Computed values

As measured, unstrained Bi1 Sb1 Se2 Te1 (alloy, R-3m) has a band gap of 0.16 eV (300 K, onset of infrared transmittance). When Bi1 Sb1 Se2 Te1 (space group R3m) (+2.4% biaxial strain in the (0001) plane) is calculated with B3LYP, the calculated band gap is 0.94 eV. When As1 In3 P2 (space group P3m1) is calculated with DFT (r2SCAN), the energy of formation is -0.38 eV per atom. Experiment gives Li2 O3 Ti1 (phase not stated) a static permittivity of 24.01 (ceramic, microwave, sintered with LiF aid at 950 C). When Li2 O3 Ti1 (space group C2/c) is calculated with DFT (PBEsol), the static permittivity is 103.9. When N1 Ta1 (space group I4₁md) is calculated with DFT-LDA, the calculated smallest direct gap is 0.794 eV. We ran DFT (PBEsol) on C2 V1 W1 (space group P6̄m2) (+4.5% shear strain between [1-100] and [0001]) and found that its density of states at the Fermi level is 0.533 states/eV per atom, its mean Fermi velocity is 4.697 10⁵ m/s, its energy relative to the unstrained cell is 9.398 meV/atom and its shear stress is 5.922 GPa. We ran DFT (r2SCAN) on La3Rh2 (space group R-3) and found that its volume is 26.5 Å³ per atom. When Cd1 S1 Se1 Zn1 (space group Cm) (-1.5% biaxial strain in the (010) plane) is calculated with PET-MAD-S 1.6+D3(BJ) (machine-learned potential), the energy relative to the unstrained cell is 3.465 meV/atom and the mean in-plane stress, positive in tension is -1.504 GPa. When ordered W₀.₅Mo₀.₅S₂ (space group P6̄m2) is calculated with PBE+D3(BJ), the volume is 17.3 Å³ per atom.